Calculated properties

According to HSE06 hybrid DFT, Na$_2$PdCrF$_7$ (space group Imma) has a largest spin moment on one atom of 2.345 μB.
At the HSE06 hybrid DFT level, the (100) surface of ZrIn3 (space group I4/mmm) (8.4 Å film) shows a density of states within about 0.2 eV of the Fermi level of 0.611 states/eV per atom.
At the PET-OMAD-S (machine-learned potential) level, B-Ta$_2$O$_5$ shows a volume of 12.0 Å³ per atom. As measured, Ta2O5 (Pmmm) has a volume of 12.73 Å³/atom (diffraction).
According to BEEF-vdW, a (100) slab of LaNiSiN (space group P4/nmm) (slab thickness = 9.5 Å) has a density of states within about 0.2 eV of the Fermi level of 0.534 states/eV per atom.
According to DFT (PBEsol), a (101) slab of MgIn$_2$Po$_4$ (space group I$\bar{4}$2m) (slab thickness = 11.4 Å) has a surface energy of 0.33 J/m².
At the r2SCAN meta-GGA level, Cs$_2$HfBr$_2$Cl$_3$I (space group Fmm2) shows a mean distance from Cl to its nearest neighbour of 2.434 Å.
At the r2SCAN meta-GGA level, Ge substituting for Al (site 2 of 2) in In4GaAl3P8 (space group Cm) (1 in 6) shows a lattice constant a of 13.90 Å, a lattice constant b of 8.067 Å, a lattice constant c of 6.995 Å, a mean distance from the doped site to its 4 nearest neighbours of 2.439 Å and a change in volume per atom of 0.648 %.
According to DFT (PBEsol), a thin film exposing the (10$\bar{1}$1) face of Pd$_7$Ag$_2$ (~11 Å slab cut parallel to the {311} planes of the cubic parent structure) has a density of states within about 0.2 eV of the Fermi level of 1.512 states/eV per atom.
According to r2SCAN+D3(BJ)-ATM, BaCuO$_2$ (space group P3$_1$21) has a density of states within about 0.4 eV of the Fermi level of 0.520 states/eV per atom.
According to DFT (PBEsol), SrPdNiGa$_5$ (space group Imm2) has an elastic Debye temperature of 312.1 K.
At the DFT (PBEsol) level, a (100) film of ScNi2B2C (about 8 Å thick (on the ordered crystal's own axes)) shows a work function of 4.46 eV.
At the r2SCAN+D3(BJ)-ATM level, $\mathrm{Cl_{N}}$ (next to 2 Hf and 4 Sc) in Sc$_5$Hf$_3$N$_8$ (space group R$\bar{3}$m) (1 in every 16 substituted) shows a density of states within about 0.4 eV of the Fermi level of 0.235 states/eV per atom.
According to r2SCAN meta-GGA, MnPtGe (space group P$\bar{6}$m2) has a density of states within about 0.2 eV of the Fermi level of 0.358 states/eV per atom, a mean Fermi velocity of 6.299 10⁵ m/s, a spin polarisation near the Fermi level of -28.58 % and a largest spin moment on one atom of 3.995 μB.
At the DFT-LDA level, neutral $\mathrm{O_{i}}$ in Ba$_4$SrB$_3$N$_6$ (space group Im$\bar{3}$m) (28-atom cell, chemical potentials of the pure elements) (remark: doubtful: it includes the strain energy of another functional's geometry) shows a defect formation energy of -5.75 eV.
According to DFT-LDA, MnAu$_5$Al (space group P4/mmm) has a net moment of 0.63 μB per atom.
At the r2SCAN meta-GGA level, a thin film exposing the (100) face of CaCo$_2$P$_2$ (with a thickness of about 8 Å, orientation given in the ordered crystal's own axes) shows a work function of 3.90 eV.
According to DFT (PBEsol), Mg$_2$Cd$_2$Te$_3$S (space group Cm) has a hole mass (harmonic mean over directions) of 0.298 m_e, a shear modulus (Hill average) of 13.74 GPa, a Young's modulus (Hill average) of 37.21 GPa, a highest zone-centre vibration of the computed cell of 338.3 cm⁻¹, an energy of mixing from MgCdTe2 and MgCdS2 in the Cm structure of 22.32 meV/atom and a Poisson's ratio (Hill average) of 0.354.
According to r2SCAN meta-GGA, a (010) slab of Sn$_2$Se$_3$ (space group Pnma) (slab thickness = 8.0 Å) (remark: doubtful: the cells may differ in a second way, such as a distortion that only some of them made, so their differences needn't come from the stated change) has an ionization potential of 5.80 eV.
At the r2SCAN meta-GGA level, a neutral Zr-on-Hf antisite in HfZr2Zn3 (space group P4/mmm) (24-atom cell) shows a density of states within about 0.4 eV of the Fermi level of 0.413 states/eV per atom.
At the HSE06 hybrid DFT level, Mo$_2$Sb$_3$ (space group C2/m) (remark: doubtful: it includes the strain energy of another functional's geometry) shows an energy of formation of -0.02 eV per atom.
At the r2SCAN+rVV10 level, neutral $\mathrm{Te_{Se}}$ in W$_3$MoSe$_2$Te$_6$ (space group P$\bar{6}$m2) (36-atom simulation cell) shows a computed widest gap near the Fermi level of 0.555 eV and a computed gap between filled and empty levels of 0.555 eV.
At the DFT-LDA level, neutral $\mathrm{Vac_{Se}}$ (site 6 of 7) in Mo$_2$V$_2$Se$_7$Te (space group Cm) (24-atom simulation cell) shows a density of states within about 0.4 eV of the Fermi level of 0.339 states/eV per atom, a net spin moment of the cell of 0.000 μB and a largest spin moment on one atom of 0.000 μB.
According to rVV10, Zr substituting for Bi (site 1 of 2) in Bi2InSb3Te9 (space group P3m1) (1 in 6) has a substitution energy of -1.19 eV.
At the HSE06 hybrid DFT level, a (101) slab of CaLa$_4$Y (space group P4/mmm) (slab thickness = 10.7 Å) shows a work function of 2.85 eV.
At the DFT (PBEsol) level, $\mathrm{Rh_{Mg}}$ in akimotoite (MgSiO$_3$) (space group R$\bar{3}$) (1 in every 14 substituted) shows a substitution energy of 6.71 eV.
At the DFT (PBEsol) level, the (100) surface of CsRbH2Cl4 (space group I422) (7.2 Å film) shows an ionization potential of 7.27 eV.
According to DFT-LDA, a (11$\bar{2}$0) slab of SrCuAs (space group P6$_3$/mmc) (slab thickness = 6.3 Å) (remark: doubtful: it includes the strain energy of another functional's geometry) has a surface energy of 1.10 J/m².
According to r2SCAN meta-GGA, $\mathrm{Fe_{Pt}}$ in TaPtCuZn (space group F$\bar{4}$3m) (1 in every 8 substituted) has a lattice constant a of 6.140 Å, a mean distance from the doped site to its 8 nearest neighbours of 2.568 Å and a change in volume per atom of -1.242 %.
According to optB88-vdW, a neutral Zn vacancy (site 2 of 4) in Zn7SSe6 (space group Imm2) (28-atom cell) has a computed widest gap near the Fermi level of 1.381 eV and a computed gap between filled and empty levels of 0.000 eV.
According to r2SCAN meta-GGA, Si substituting for Ge in Ti2PtNiGe2 (space group P-4m2) (1 in 8) has a lattice constant a of 4.065 Å, a lattice constant c of 5.849 Å, a mean distance from the doped site to its 10 nearest neighbours of 2.718 Å and a change in volume per atom of -0.520 %.
According to r2SCAN meta-GGA, $\mathrm{Bi_{Ge}}$ in orthorhombic MgGeN$_2$ (1 in every 8 substituted) has a net spin moment of the cell of 1 μB and a largest spin moment on one atom of 0.234 μB.
At the HSE06 hybrid DFT level, $\mathrm{Ag_{Nb}}$ in fergusonite LuNbO$_4$ (space group C2/c) (1 in every 4 substituted) shows a computed widest gap near the Fermi level of 2.541 eV and a computed gap between filled and empty levels of 2.194 eV.